{"compound": "trigonal ZnMgO2", "space_group": "P-3m1, no. 164", "system": "-1.2% strain applied along the [11-20] axis", "method": "PET-MAD-S 1.6 (machine-learned potential)", "remark": "without LO-TO splitting", "highest zone-center phonon [cm-1]": 675}
{"compound": "trigonal Ti2SSe3", "space_group": "P3m1, no. 156", "method": "PBE+D3(BJ)", "remark": "without LO-TO splitting", "highest zone-center phonon [cm-1]": 357}
{"compound": "tetragonal TaScBa2O6", "space_group": "P4/mmm, no. 123", "system": "+1.5% equibiaxial strain in (110)", "method": "GGA-PBE", "remark": "without LO-TO splitting", "highest zone-center phonon [cm-1]": 686}
{"compound": "rock-salt SnS", "method": "PET-OMAD-S (machine-learned potential)", "remark": "without LO-TO splitting", "highest zone-center phonon [cm-1]": 40}
{"compound": "orthorhombic Bi2CuAg", "space_group": "Immm, no. 71", "method": "MACE-MPA-0 (machine-learned potential)", "remark": "without LO-TO splitting", "highest zone-center phonon [cm-1]": 152}
{"compound": "trigonal Ga2NAs", "space_group": "P3m1, no. 156", "method": "GGA-PBEsol", "remark": "without LO-TO splitting", "highest zone-center phonon [cm-1]": 549}
{"compound": "rhombohedral GaInSeTe", "space_group": "R3m, no. 160", "method": "PBE+D3(BJ)", "remark": "without LO-TO splitting", "highest zone-center phonon [cm-1]": 245}
{"compound": "monoclinic WTa3ZrC5", "space_group": "Cm, no. 8", "method": "MACE-MPA-0 (machine-learned potential)", "remark": "without LO-TO splitting", "highest zone-center phonon [cm-1]": 661}
{"compound": "PbFCl", "space_group": "P63/mmc", "method": "GGA-PBE", "remark": "without LO-TO splitting", "highest zone-center phonon [cm-1]": 237}
{"compound": "tetragonal MoH", "space_group": "P42/mmc, no. 131", "method": "GGA-PBEsol", "remark": "without LO-TO splitting", "highest zone-center phonon [cm-1]": 1610}
{"compound": "BAl3P2As2", "space_group": "P3m1", "method": "PET-OMAD-S (machine-learned potential)", "remark": "without LO-TO splitting", "highest zone-center phonon [cm-1]": 678}
{"compound": "tetragonal NbBiSr2O6", "space_group": "P4/mmm, no. 123", "method": "MACE-MPA-0 (machine-learned potential)", "remark": "without LO-TO splitting", "highest zone-center phonon [cm-1]": 681}
{"compound": "hexagonal Mg2ScSe3F", "space_group": "P-6m2, no. 187", "system": "+3% equibiaxial strain in (0001)", "method": "GGA-PBEsol", "remark": "without LO-TO splitting", "highest zone-center phonon [cm-1]": 331}
{"compound": "orthorhombic Zr4GeO10", "space_group": "Immm, no. 71", "method": "SevenNet-l3i5 (machine-learned potential)", "remark": "without LO-TO splitting", "highest zone-center phonon [cm-1]": 655}
{"compound": "rock-salt ZrN", "space_group": "Fm-3m", "method": "LDA", "remark": "without LO-TO splitting", "highest zone-center phonon [cm-1]": 513}
{"compound": "orthorhombic SnAl3La2", "space_group": "Pmm2, no. 25", "method": "PET-OMat-S (machine-learned potential)", "remark": "without LO-TO splitting", "highest zone-center phonon [cm-1]": 390}
{"compound": "ZnCdGaAl3O8", "space_group": "R3m", "system": "-1.5% biaxial strain in the (0001) plane", "method": "GGA-PBEsol", "remark": "without LO-TO splitting", "highest zone-center phonon [cm-1]": 807}
{"compound": "Lu2GaBiO6", "space_group": "P-6m2", "method": "MACE-MPA-0+D3(BJ) (machine-learned potential)", "remark": "without LO-TO splitting", "highest zone-center phonon [cm-1]": 719}
{"compound": "trigonal SnMgP2", "space_group": "P3m1, no. 156", "method": "revPBE", "remark": "without LO-TO splitting", "highest zone-center phonon [cm-1]": 377}
{"compound": "ScHgInC2", "space_group": "P-4m2", "method": "GGA-PBE", "remark": "without LO-TO splitting", "highest zone-center phonon [cm-1]": 388}
{"compound": "PtSi", "space_group": "F-43m", "system": "at 12 GPa", "method": "PET-OMat-S (machine-learned potential)", "remark": "without LO-TO splitting", "highest zone-center phonon [cm-1]": 406}
{"compound": "zinc-blende CdTe", "system": "at the lattice parameters of HgTe", "observed": "unstrained CdTe (F-43m): highest zone-centre phonon 141 cm⁻¹ (Raman scattering)", "method": "PET-OMat-S+D3(BJ) (machine-learned potential)", "remark": "without LO-TO splitting", "highest zone-center phonon [cm-1]": 136}
{"compound": "TiSiO4", "space_group": "Cmmm", "system": "+4.5% uniaxial strain along [001]", "method": "GGA-PBEsol", "remark": "without LO-TO splitting", "highest zone-center phonon [cm-1]": 839}
{"compound": "Hf3ZrO8", "space_group": "Pmm2", "system": "at 2 GPa", "method": "GGA-PBEsol", "remark": "without LO-TO splitting", "highest zone-center phonon [cm-1]": 691}